Simulation summary

Formula; Symmetry; Theory; Remark; Volume [Å³/atom]; experimental value
Cu2NiAlTe4 (copper nickel aluminum telluride); I-42m; PET-OMat-S (machine-learned potential); -; 26.1; -
HfTiNi2Ge2; Cm; r²SCAN; -; 15.6; -
intermetallic Fe5Co; P2/m; EAM (force field); -; 11.6; -
CdHg3Se4 (cadmium mercury selenide); P-43m; mBEEF; -; 29.5; -
PaO2 (protactinium oxide); Fm-3m; GGA-PBEsol; -; 13.1; volume = 13.90 Å³/atom (diffraction)
intermetallic CoPdPt3Ni4; Fmm2; r²SCAN; -; 13.0; -
Cd4Hg6Se4Te5S; Pm; GGA-PBEsol; -; 31.1; -
MgZnF2 (magnesium zinc fluoride); R-3m; PET-MAD-S 1.6 (machine-learned potential); -; 15.9; -
MgZnSe2 (magnesium zinc selenide); Pna21; r²SCAN; -; 24.5; -
ScSeS; P-1; GGA-PBEsol; -; 20.4; -
SrBi2O6; P63/mcm; GGA-PBEsol; -; 16.1; SrBi2O6 (P-31m): volume = 15.77 Å³/atom (diffraction)
WMo3P6SbAs; Cm; HSE; -; 15.5; -
LiAg3ZrSe4 (lithium silver zirconium selenide); P-43m; GGA-PBEsol; -; 25.2; -
MgZn2O3 (magnesium zinc oxide); Cc; MACE-MPA-0 (machine-learned potential); -; 12.3; -
intermetallic Mg4Co; C2/c; EAM (force field); doubtful: it relaxed to a cell whose proportions differ from the given one's by over 8%; 20.9; -
intermetallic Ru3Rh3Co; R3m; MACE-MPA-0 (machine-learned potential); -; 13.8; -
Hf4N5 (hafnium nitride); I4/m; r²SCAN; -; 12.4; -
intermetallic BaMgGa; P4/nmm; PET-OMAD-S (machine-learned potential); -; 29.5; -
Co2VSi2 (cobalt vanadium silicide); I4/mmm; r²SCAN; -; 12.1; -
Zn2Sn2P2BiSb; P1; PET-MAD-S 1.6 (machine-learned potential); -; 27.3; -
Cd5BeS3Te3; Cm; r²SCAN; -; 27.7; -
ZnPb3Se4 (zinc lead selenide); Pm-3m; HISS; -; 26.9; -
intermetallic Ag6NiRh2Au3; Cmmm; HSE; -; 16.6; -
ZrCo4Ge6 (zirconium cobalt germanide); I-42m; r2SCAN+rVV10; -; 14.5; -